DFT results

We ran r2SCAN meta-GGA on BaZn2Ge2O7 (space group Cmcm) and found that its cell volume per atom is 15.1 Å³/atom.
When Zn<sub>3</sub>Ni<sub>3</sub>Li<sub>4</sub> (space group R3m, rhombohedral) is calculated with r2SCAN meta-GGA, the cell volume per atom is 12.1 Å³/atom.
We ran r2SCAN meta-GGA on InKCl<sub>4</sub> (space group Pnna, orthorhombic) and found that its cell volume per atom is 31.1 Å³/atom.
We ran r2SCAN meta-GGA on NbTaBaO<sub>6</sub> (space group Pc, monoclinic) and found that its cell volume per atom is 13.9 Å³/atom.
We ran r2SCAN+rVV10 on TiCuLi<sub>3</sub>Se<sub>4</sub> (space group P-42m, tetragonal) and found that its cell volume per atom is 22.3 Å³/atom.
When HfSi17N24 (space group Pm) is calculated with r2SCAN meta-GGA, the cell volume per atom is 10.7 Å³/atom.
When OsCePN (space group P4/nmm, tetragonal) is calculated with r2SCAN meta-GGA, the cell volume per atom is 16.5 Å³/atom.
We ran r2SCAN meta-GGA on Au<sub>2</sub>Sr<sub>2</sub>GeSi (space group P-6m2, hexagonal) and found that its cell volume per atom is 25.0 Å³/atom.
When LuMg2B6 (space group P6/mmm) is calculated with r2SCAN meta-GGA, the cell volume per atom is 10.1 Å³/atom.
When LiMg4Sb3 (space group R-3m) is calculated with r2SCAN+rVV10, the cell volume per atom is 25.2 Å³/atom.
We ran r2SCAN+D4 on Hg<sub>2</sub>AsCl (space group Pmma, orthorhombic) and found that its cell volume per atom is 28.4 Å³/atom.
We ran r2SCAN+rVV10 on V<sub>2</sub>LiO<sub>5</sub>F (space group Cm, monoclinic) and found that its cell volume per atom is 10.8 Å³/atom.
When IrPtBa<sub>2</sub>N<sub>2</sub> (space group P4/mmm, tetragonal) is calculated with r2SCAN meta-GGA, the cell volume per atom is 21.6 Å³/atom.
When AgLuSeS (space group I4<sub>1</sub>md, tetragonal) is calculated with r2SCAN meta-GGA, the cell volume per atom is 22.3 Å³/atom.
When CrGa<sub>2</sub>LiF<sub>6</sub> (space group Fm-3m, cubic) is calculated with r2SCAN+U, the cell volume per atom is 12.6 Å³/atom.
Experimentally, Li2UO4 (Pnma) has a volume of 11.73 Å³/atom (diffraction). We ran r2SCAN meta-GGA on Li2UO4 (space group C2/m) and found that its cell volume per atom is 12.6 Å³/atom.
We ran r2SCAN meta-GGA on Al<sub>4</sub>P<sub>2</sub>S<sub>3</sub> (space group Cc, monoclinic) and found that its cell volume per atom is 21.4 Å³/atom.
When BiSF (space group P4/nmm) is calculated with r2SCAN+rVV10, the cell volume per atom is 17.7 Å³/atom.
We ran r2SCAN meta-GGA on InCdMg<sub>2</sub> (space group P4/mmm, tetragonal) and found that its cell volume per atom is 21.9 Å³/atom.
We ran r2SCAN meta-GGA on KBC<sub>4</sub>N<sub>4</sub> (space group I4<sub>1</sub>/a, tetragonal) and found that its cell volume per atom is 17.3 Å³/atom.
We ran r2SCAN+rVV10 on AlTlLi<sub>2</sub>S<sub>4</sub> (space group I-42m, tetragonal) and found that its cell volume per atom is 21.2 Å³/atom.
When Rh<sub>2</sub>Mg<sub>3</sub>B<sub>10</sub> (space group Cmmm, orthorhombic) is calculated with r2SCAN meta-GGA, the cell volume per atom is 9.6 Å³/atom.
We ran r2SCAN+rVV10 on InCsCl<sub>3</sub> (space group Fm-3m, cubic) and found that its cell volume per atom is 32.4 Å³/atom.
When CsBrCl4 (space group P-1) is calculated with r2SCAN+rVV10, the cell volume per atom is 31.2 Å³/atom.